Calculated properties

We ran r2SCAN meta-GGA on Li3Mn4Ni4Ge4 [R3m] and found that its V/N is 12.7 Å³ per atom.
When MgNi [Pm-3m] is calculated with r2SCAN meta-GGA, the magnetic moment per atom is 0.10 μB per atom.
As measured, AgAlO2 (Pna21) has a volume of 12.73 Å³/atom (diffraction). When AgAlO2 [Pna21] is calculated with r2SCANh, the V/N is 12.7 Å³ per atom.
When Cs2Zr2O5 [P-6m2] is calculated with r2SCAN meta-GGA, the V/N is 20.7 Å³ per atom.
Experiment gives Sb2O3 (Fd-3m) a volume of 17.17 Å³/atom (diffraction). When antimony sesquioxide (Sb2O3) [Cmc21] is calculated with r2SCAN+D4, the V/N is 17.5 Å³ per atom.
When VPH4Cl3 [P63mc] is calculated with r2SCAN meta-GGA, the calculated density is 2.14 g/cm^3, the energy above the lowest-energy combination of other phases is -4 meV per atom and the atomisation energy per atom is 3.14 eV per atom.
We ran r2SCAN meta-GGA on Li10Fe2N7 [P1] and found that its largest site-resolved magnetic moment is 1.32 μ_B, its net magnetization is 0.19 T and its energy of the lowest non-ferromagnetic order relative to the ferromagnetic state is 4 meV per magnetic atom.
When Ba2SrCl6 [Immm] is calculated with r2SCAN0, the theoretical band gap E_g is 7.75 eV.
We ran HSE06 hybrid DFT on CoSI [F-43m] and found that its theoretical minimum direct band gap is 1.91 eV.
We ran r2SCAN meta-GGA on Y6OsCd2 [Immm] and found that its V/N is 28.0 Å³ per atom.
We ran PBE0 on Na(ClO4)He4 [F-43m] and found that its theoretical band gap E_g is 9.03 eV.
We ran r2SCAN meta-GGA on K3NiO4 [I-42m] and found that its theoretical band gap E_g is 0.46 eV.
We ran r2SCAN+rVV10 on LaHI2 [P63/mmc] and found that its magnetic moment per atom is 0.00 μB per atom.
When Ba2FeTiO6 [R-3m] (element: Fe) is calculated with r2SCAN, contact part, the Fermi contact field at the iron nucleus is 27.5 T.
When Bi2Sn2Te5 [P-3m1] is calculated with HSE06 hybrid DFT, the V/N is 34.9 Å³ per atom.
We ran r2SCAN meta-GGA on ordered CaMg0.5Zn1.5 [P4132] and found that its magnetic moment per atom is 0.00 μB per atom.